| Compound | Space group | Case | Theory | Remark | Result | lab value |
|---|---|---|---|---|---|---|
| cubic perovskite barium iridate | - | - | rev-vdW-DF2 | - | spin magnetic moment μS on the iridium atom 0.00 Bohr magnetons | - |
| chalcopyrite AgGaS2 | I-42d | - | vdW-DF-cx | - | atomic volume 21.2 Å3/atom | volume 21.15 Å³/atom (diffraction) |
| Be3Al2Si6O18 beryl | - | - | revTPSS | - | aggregate shear modulus 73.4 GPa; orientation-averaged Young's modulus 193 GPa; ν_iso 0.316; elastic stiffness constant C11 292 GPa; elastic stiffness constant C12 125 GPa; elastic stiffness constant C13 118 GPa | shear modulus 78.8 GPa (beryl, single crystal, 298 K), Poisson's ratio 0.306 (beryl, single crystal, 298 K, sample of density 2.724 g/cm3, Hill average from single-crystal elastic constants, ultrasonic pulse), C11 308.5 GPa (hexagonal, single crystal, 298 K), C12 128.9 GPa (hexagonal, single crystal, 298 K), C13 114.5 GPa (beryl, single crystal, 298 K) |
| AgLaSb2 | P4/nmm, #129 | - | DFT (r2SCAN) | - | atomic volume 26.9 Å3/atom | - |
| VPbO3Cl | Pnma, #62 | geometry: r2SCAN-rVV10 | r2SCANh | - | calculated band-gap energy 3.01 eV | band gap 2.25 eV (powder, diffuse reflectance) |
| C15 Fe2Y | Fd-3m, #227 | - | revTPSS | - | net magnetization 1.09 Bohr magnetons per atom | saturation moment per atom 0.9667 μB (4.2 K, saturation magnetization) |
| Ca10Ge16B6O51 | Pba2, #32 | r2SCAN-optimized structure | r2SCAN with independent particles and HSE06's gap, where absorption reaches 1 per μm | by direct transitions alone, 0.47 eV above the indirect gap | calculated Eg,opt 5.43 eV | - |
| cubic Sc2O3 | Ia-3 | - | DFT (PBE) | - | static k value 18.0 | static permittivity 14 (bixbyite) |
| Ag2MoO4 | Fd-3m | - | r2SCANh | - | optical permittivity ε_opt 4.39 | - |
| ScSI | Pmmn, #59 | - | DFT (PBEsol) | - | atomic volume 29.4 Å3/atom | - |
| ceria (CeO2) | - | - | DFT (PBE) | - | elastic stiffness constant C33 332 GPa; elastic stiffness constant C44 48.6 GPa; elastic stiffness constant C66 48.6 GPa | C44 60 GPa (fluorite, single crystal, 298 K) |
| EuKPSe4 | P21/m, #11 | - | LAK | - | formation energy per atom -1.10 eV atom⁻¹ | - |